{"compound": "V13C8S6", "space_group": "P-31m", "method": "a learned potential, on a structure that the potential relaxed and DFT didn't", "MLIP-relaxed volume (no DFT relaxation) [Å³/atom]": 11.55, "MLIP formation energy (MLIP-relaxed structure, no DFT relaxation) [eV per atom]": -0.717, "energy relative to competing phases from a machine-learning potential, on a geometry optimized with the potential but not with DFT [meV per atom]": 70}
{"compound": "Ir1 Sc2 Te6", "space_group": "P-31m, No. 162", "method": "a learned potential, on a structure that the potential relaxed and DFT didn't", "MLIP-relaxed volume (no DFT relaxation) [Å³/atom]": 27.68, "MLIP formation energy (MLIP-relaxed structure, no DFT relaxation) [eV per atom]": -0.720, "energy relative to competing phases from a machine-learning potential, on a geometry optimized with the potential but not with DFT [meV per atom]": 192}
{"compound": "Bi3 O6 Sr2", "space_group": "Amm2, No. 38", "method": "a learned potential, on a structure that the potential relaxed and DFT didn't", "MLIP-relaxed volume (no DFT relaxation) [Å³/atom]": 18.12, "MLIP formation energy (MLIP-relaxed structure, no DFT relaxation) [eV per atom]": -1.918, "energy relative to competing phases from a machine-learning potential, on a geometry optimized with the potential but not with DFT [meV per atom]": 19}
{"compound": "Y7Sc4GaN12", "space_group": "Cm", "method": "a learned potential, on a structure that the potential relaxed and DFT didn't", "MLIP-relaxed volume (no DFT relaxation) [Å³/atom]": 13.14, "MLIP formation energy (MLIP-relaxed structure, no DFT relaxation) [eV per atom]": -1.762, "energy relative to competing phases from a machine-learning potential, on a geometry optimized with the potential but not with DFT [meV per atom]": 131}
{"compound": "Ge2 Mn1 Zr2", "space_group": "P4/mbm, No. 127", "method": "a learned potential, on a structure that the potential relaxed and DFT didn't", "MLIP-relaxed volume (no DFT relaxation) [Å³/atom]": 17.65, "MLIP formation energy (MLIP-relaxed structure, no DFT relaxation) [eV per atom]": -0.677, "energy relative to competing phases from a machine-learning potential, on a geometry optimized with the potential but not with DFT [meV per atom]": 60}
{"compound": "Ga6 Ir1 K1", "space_group": "P4/mmm, No. 123", "method": "a learned potential, on a structure that the potential relaxed and DFT didn't", "MLIP-relaxed volume (no DFT relaxation) [Å³/atom]": 19.74, "MLIP formation energy (MLIP-relaxed structure, no DFT relaxation) [eV per atom]": -0.230, "energy relative to competing phases from a machine-learning potential, on a geometry optimized with the potential but not with DFT [meV per atom]": 79}
{"compound": "Cu4Mg4NiO9", "space_group": "I4/mmm", "method": "a learned potential, on a structure that the potential relaxed and DFT didn't", "MLIP-relaxed volume (no DFT relaxation) [Å³/atom]": 9.28, "MLIP formation energy (MLIP-relaxed structure, no DFT relaxation) [eV per atom]": -1.783, "energy relative to competing phases from a machine-learning potential, on a geometry optimized with the potential but not with DFT [meV per atom]": 88}
{"compound": "Te1 Zr1", "space_group": "R-3m, No. 166", "measured": "Te1 Zr1 (P-6m2): volume 23.68 Å³/atom (diffraction)", "method": "a learned potential, on a structure that the potential relaxed and DFT didn't", "MLIP-relaxed volume (no DFT relaxation) [Å³/atom]": 24.82, "MLIP formation energy (MLIP-relaxed structure, no DFT relaxation) [eV per atom]": -0.915, "energy relative to competing phases from a machine-learning potential, on a geometry optimized with the potential but not with DFT [meV per atom]": 156}